HSE predicts that Sr<sub>2</sub>CuGa (space group R3m) has a theoretical electronic band gap of 0.00 eV.
SevenNet-l3i5 (machine-learned potential) predicts that ScF3 (space group Pm-3m) has a mean atomic volume of 16.8 Å3/atom. When it is measured, the volume is 16.15 Å³/atom (300 K, diffraction).
WC predicts that Sn3SSeTe (space group Cm) (lattice parameters set to Ge3SSeTe values) has a theoretical electronic band gap of 0.00 eV.
mBEEF predicts that V<sub>4</sub>MgC<sub>2</sub>Sb (space group P-6m2) has a N(E) within ~0.2 eV of E<sub>F</sub> of 0.722 states/eV per atom.
HSE06+D3(BJ) predicts that HfPt<sub>2</sub>S<sub>5</sub>Se (space group P3m1) has a theoretical min. direct gap of 1.708 eV and a harmonic average of the effective mass of holes over crystal directions of 0.691 m_e.
WC predicts that AgMnInTe<sub>3</sub> (space group P1) (ε<sub>biax</sub> = -1.5% in the (100) plane) has a maximum spin magnetic moment on a single atom of 4.163 μB.
r2SCAN0 gives ferroelectric LiNbO<sub>3</sub> (space group R3c) a theoretical min. direct gap of 6.183 eV. In the lab, it shows a smallest direct gap of 3.8 eV (single crystal, optical absorption).
MACE-MPA-0 (machine-learned potential) predicts that ordered Cd<sub>0.2</sub>Zn<sub>0.8</sub>Se<sub>0.8</sub>Te<sub>0.2</sub> (space group Cm) has a mean atomic volume of 26.1 Å3/atom.
MACE-MPA-0 (machine-learned potential) predicts that GaBiO<sub>4</sub> (space group Cmmm) has a lowest zone-center optical phonon frequency (negative if imaginary) of 116.2 cm⁻¹.
PET-OMat-S (machine-learned potential) gives SrScIr<sub>4</sub> (space group F-43m) (remark: without LO-TO splitting) a highest-frequency Γ mode without LO–TO splitting of 213 cm⁻¹.
HSE predicts that TiNb<sub>2</sub>WN<sub>4</sub> (space group Pmm2) has a theoretical electronic band gap of 0.00 eV.
r²SCAN gives PbTi<sub>2</sub>O<sub>5</sub> (space group Pmmn) a maximum first-shell Ti–neighbour separation r<sub>max</sub> of 2.021 Å.
r²SCAN predicts that ordered Mg<sub>0.4</sub>Cd<sub>0.6</sub>S<sub>0.2</sub>Se<sub>0.8</sub> (space group R3m) ((0001) biaxial strain, ε<sub>∥</sub> = +1.5%, ε<sub>⊥</sub> = 0) has a static relative permittivity of 8.7.
GGA-PBEsol gives cubic BaZrO<sub>3</sub> a lowest zone-center optical phonon frequency (negative if imaginary) of 88.22 cm⁻¹, a relative permittivity ε<sub>r</sub> (electronic contribution, averaged over directions) of 4.933, a directionally averaged long-wavelength refractive index of 2.221 and an optical birefringence (extraordinary minus ordinary) of 0.000. In experiments on it, the electronic permittivity is 4.
r²SCAN predicts that Hg2CuTi-type Ti<sub>2</sub>CoGa (remark: doubtful) has a lowest zone-center optical phonon frequency (negative if imaginary) of 171.6 cm⁻¹.
HSE gives Ti<sub>4</sub>AsSiN<sub>2</sub> (space group P-6m2) (lattice fixed to that of Ti<sub>4</sub>AuSiN<sub>2</sub>) a N(E) within ~0.2 eV of E<sub>F</sub> of 0.432 states/eV per atom.
HSE gives BaMg2Cu2 (space group I4/mmm) (remark: without LO-TO splitting) a highest-frequency Γ mode without LO–TO splitting of 222 cm⁻¹.
GGA-PBEsol predicts that Al<sub>2</sub>CO (space group P-4m2) has a harmonic average of the effective mass of holes over crystal directions of 0.693 m_e, an arithmetic mean of the Voigt and Reuss shear moduli of 92.23 GPa, a Hill-averaged Young's modulus of 231.1 GPa, an elastic tensor component C<sub>11</sub> of 326.5 GPa and an elastic tensor component C<sub>12</sub> of 79.44 GPa.
r2SCAN+SOC predicts that CrIr (space group Pmma) has a N(E) within ~0.2 eV of E<sub>F</sub> of 0.856 states/eV per atom and a ⟨v<sub>F</sub>⟩ of 3.688 10⁵ m/s.
MS-B86bl gives WRuNi<sub>2</sub> (space group P4/mmm) a formation energy per atom of -0.03 eV atom⁻¹.
GGA-PBEsol gives Sr2PbO4 (space group P21/m) (at 4 GPa) (remark: without LO-TO splitting) a highest-frequency Γ mode without LO–TO splitting of 657 cm⁻¹.
MS1 predicts that Co2SbAsS2 (space group P21) (+3% uniaxial strain along [001], other dimensions held) has an energy difference ΔE with respect to the unstrained lattice of 11.23 meV atom⁻¹ and a stress along the uniaxial loading direction (positive for tension) of 7.802 GPa.
r²SCAN gives ordered HgS<sub>0.6</sub>Se<sub>0.4</sub> (space group R3m) a mean atomic volume of 27.4 Å3/atom.
r2SCAN+D3(BJ) predicts that Sr<sub>2</sub>Ca<sub>4</sub>TeSe<sub>5</sub> (space group C2) (remark: doubtful: it includes the strain energy of another functional's geometry) has a formation energy per atom of -2.28 eV atom⁻¹.